{"formula": "NbSe", "sg": "P63/mmc", "xc": "r²SCAN+SOC", "volume [Å³ per atom]": 18}
{"formula": "Ga2Al2Te3Se3", "sg": "Cm", "xc": "r²SCAN+rVV10", "volume [Å³ per atom]": 26}
{"formula": "rhombohedral Zr2PdAl3", "sg": "R-3m", "xc": "r2SCAN", "remark": "doubtful", "resistivity times mean free path, ρλ (in the basal plane) [10⁻¹⁶ Ω m²]": 22.13}
{"formula": "Ba3Lu4O9", "sg": "R3", "case": "+0.75% shear strain between [1-100] and [0001]", "xc": "r2SCAN", "calculated band gap [eV]": 3.9, "expt.": "unstrained Ba3Lu4O9 (R3): band gap 5.64 eV (powder, diffuse reflectance)"}
{"formula": "InAlP2", "sg": "R3m", "case": "+3% biaxial strain in the (11-20) plane", "xc": "PBEsol", "volume [Å³ per atom]": 24}
{"formula": "tetragonal SrLa2InN", "sg": "P4/mmm", "xc": "v2-sregTM", "density of states within about 0.4 eV of the Fermi level [states/eV per atom]": 0.604}
{"formula": "Ta2WSiC4", "sg": "P3m1", "case": "-0.8% biaxial strain in the (0001) plane", "xc": "MACE-MPA-0 (machine-learned potential)", "remark": "without LO-TO splitting", "highest zone-center phonon [cm⁻¹]": 597}
{"formula": "orthorhombic Cd2PbS2Te", "sg": "Imm2", "xc": "HSE06", "density [g/cm³]": 5.628, "mean distance to the nearest neighbour [Å]": 2.655, "lattice constant a [Å]": 4.303, "lattice constant b [Å]": 14.86, "lattice constant c [Å]": 5.755, "mean distance from the Pb site to its 4 nearest neighbours [Å]": 2.989}